DFT results

orthorhombic PbLiBr3 (space group Cmcm)
functional: r2SCAN
ΔEf: -1.33 eV per atom

tetragonal AcSF (space group P4/nmm)
functional: r2SCAN
magnetic moment: 0.00 μB/atom

CePt2Sn2 (space group P21/m)
functional: r2SCAN
ΔEf: -0.93 eV per atom

RbCuCrF6 (space group C2)
functional: r2SCAN
magnetic moment: 0.00 μB/atom

rock salt EuTe (space group Fm-3m)
functional: r²SCAN+U, with Eu²⁺ and U = 5 eV
position of the lowest unoccupied 4f level (r2SCAN+U): 9.2 eV
position of the highest occupied 4f level (r2SCAN+U): -1.1 eV

cubic double perovskite TaYBa2O6
functional: HSE06
calculated Eg: 4.98 eV
expt.: band gap 4.6 eV (powder, diffuse reflectance)

cubic ZnCl2 (space group Fd-3m)
functional: r2SCAN
density: 3.51 g/cm³
energy above the convex hull of competing phases: 38 meV/atom
cohesive energy per atom: 2.70 eV per atom
expt.: ZnCl2 (phase not stated): density 2.907 g/cm³ (298 K), cohesive energy 789.14 kJ/mol (standard enthalpy of atomisation at 298 K)

LiNbO3-type SnZnO3
functional: r2SCAN
ΔEf: -1.74 eV per atom

CaOs4B4 (space group P42/n), no spin
functional: PBE
average volume per atom: 12.8 A^3/atom

tetragonal FeBa2TlO5 (space group P4/mmm)
functional: HSE06
bandgap calculated with the HSE06 hybrid functional: 1.42 eV

tetragonal LiNaSO4 (space group I-4)
functional: r2SCAN
density: 2.52 g/cm³
energy above the convex hull of competing phases: 24 meV/atom
cohesive energy per atom: 4.41 eV per atom
expt.: LiNaSO4 (hexagonal, P31c): density 2.54 g/cm³

orthorhombic HfCs2Te3 (space group Cmcm), non-spin-polarized
functional: PBE
average volume per atom: 46.6 A^3/atom

Rb2AgAuCl4 (space group Fmmm)
functional: r²SCAN+rVV10
average volume per atom: 28.6 A^3/atom

trigonal Mg2CaSb2 (space group P-3m1)
functional: r2SCAN
calculated smallest valence-to-conduction band separation at the same k-point: 2.01 eV

orthorhombic SnMo2Ti (space group Ama2), non-spin-polarized
functional: r2SCAN
ΔEf: -0.18 eV per atom

tetragonal MnLiRbO2 (space group P-4m2)
functional: HSE06
calculated smallest valence-to-conduction band separation at the same k-point: 1.63 eV